{"formula": "GeSi2", "sg": "P3m1", "case": "-2.4% uniaxial strain along [0001]", "xc": "DFT-r2SCAN", "elastic strain energy [meV/atom]": 7.145, "uniaxial stress (tension positive) [GPa]": -4.513}
{"formula": "InSbS3", "sg": "C2/m", "case": "+0.5% biaxial strain parallel to (100)", "xc": "rVV10", "V/N [Å3/atom]": 25.5}
{"formula": "AlIn3P3Sb", "sg": "Pm", "case": "-2.4% uniaxial strain parallel to [100]", "xc": "DFT-r2SCAN", "d_max from In to its first coordination shell [Å]": 2.788, "mean transverse strain ε_trans [%]": 0.842}
{"formula": "GeSn2S6", "sg": "R-3", "xc": "r2SCAN+rVV10", "remark": "doubtful", "harmonic mean of the directional hole effective masses [m_e]": 1.469}
{"formula": "Ti3Ta3Al2C4", "sg": "P-3m1", "xc": "DFT-PBEsol", "lowest zone-center optical phonon frequency (negative if imaginary) [1/cm]": 66.49, "e-ph resistivity at 300 K (I ∥ ab) [uOhm cm]": 33.75, "phonon contribution to the c-axis resistivity at 300 K [uOhm cm]": 166.8, "electron-phonon coupling parameter": 0.642, "average distance an electron travels between collisions at 300 K [nm]": 8.532}
{"formula": "Be5Hf", "sg": "P6/mmm", "xc": "DFT-r2SCAN", "V/N [Å3/atom]": 10.1}
{"formula": "BeZn3SeTeS2", "sg": "Pmm2", "xc": "PET-OMat-S (machine-learned potential)", "remark": "without LO-TO splitting", "highest optical phonon frequency at Γ [1/cm]": 483}
{"formula": "TaW5", "sg": "Cmmm", "case": "at 1.5 GPa", "xc": "DFT-PBEsol", "V/N [Å3/atom]": 15.9}
{"formula": "TaCo2Al", "sg": "Fm-3m", "case": "uniaxially strained by -2.25% along [110], zero transverse strain", "xc": "TPSS", "magnetic moment [μ_B/atom]": 0.50, "expt.": "unstrained TaCo2Al (Fm-3m): saturation moment per atom = 0.375 μB"}
{"formula": "SrPbO2", "sg": "Pmmn", "xc": "DFT-PBEsol", "V/N [Å3/atom]": 20.9}
{"formula": "Mo3GaC2", "sg": "P63/mmc", "xc": "vdW-DF-cx", "remark": "doubtful: it includes the strain energy of another functional's geometry", "E_form [eV atom⁻¹]": -0.11}
{"formula": "BaTeO3", "sg": "P21/m", "xc": "DFT-PBEsol", "V/N [Å3/atom]": 18.1, "expt.": "volume = 18.76 Å³/atom (diffraction)"}
{"formula": "Cu4AlGaS6", "sg": "Cm", "xc": "DFT-HSE06", "average DOS within approximately ±0.4 eV of the Fermi level [states/eV per atom]": 0.392}
{"formula": "Fe2NiRu5", "sg": "I4/mmm", "xc": "PET-OMat-S (machine-learned potential)", "remark": "without LO-TO splitting", "highest optical phonon frequency at Γ [1/cm]": 240}
{"formula": "Pd3AuZn4", "sg": "P4/mmm", "xc": "DFT-PBEsol", "E_form [eV atom⁻¹]": -0.48}
{"formula": "delta-HfN", "xc": "PBEsol+SOC", "average DOS within approximately ±0.2 eV of the Fermi level [states/eV per atom]": 0.294, "⟨v_F⟩ [10⁵ m/s]": 10.94}